Calculated properties

r2SCAN, at 300 K with vibrations predicts that monocalcium aluminate-II has an equilibrium volume at 300 K (r2SCAN + phonons) of 12.65 Å^3/atom. In experiments on CaAl2O4 (P21/c), the volume is 12.73 Å³/atom (diffraction). r2SCAN, at 300 K with vibrations gives HfPt2O6 (Pmn2_1, no. 31) an equilibrium volume at 300 K (r2SCAN + phonons) of 11.43 Å^3/atom. r2SCAN, at 300 K with vibrations gives Zn2Ni (Cmcm, no. 63) an equilibrium volume at 300 K (r2SCAN + phonons) of 12.44 Å^3/atom. r2SCAN, at 300 K with vibrations gives Al6Ga6MgSm4 (Im-3m, no. 229) an equilibrium volume at 300 K (r2SCAN + phonons) of 20.24 Å^3/atom. r2SCAN, at 300 K with vibrations gives Cr3V3C (Fd-3m, no. 227) an equilibrium volume at 300 K (r2SCAN + phonons) of 11.53 Å^3/atom. r2SCAN, at 300 K with vibrations predicts that AlIr3Y2 (R-3m, no. 166) has an equilibrium volume at 300 K (r2SCAN + phonons) of 17.98 Å^3/atom. r2SCAN, at 300 K with vibrations predicts that rhombohedral yttrium oxyfluoride (R-3m, no. 166) has an equilibrium volume at 300 K (r2SCAN + phonons) of 13.30 Å^3/atom. As measured, it has a volume of 13.10 Å³/atom (diffraction). r2SCAN, at 300 K with vibrations predicts that CoPt3 (Pm-3m) has an equilibrium volume at 300 K (r2SCAN + phonons) of 14.63 Å^3/atom. In experiments on it, the volume is 14.06 Å³/atom (diffraction). r2SCAN, at 300 K with vibrations predicts that Mg9Sr8Na7 (R-3m, no. 166) has an equilibrium volume at 300 K (r2SCAN + phonons) of 36.72 Å^3/atom.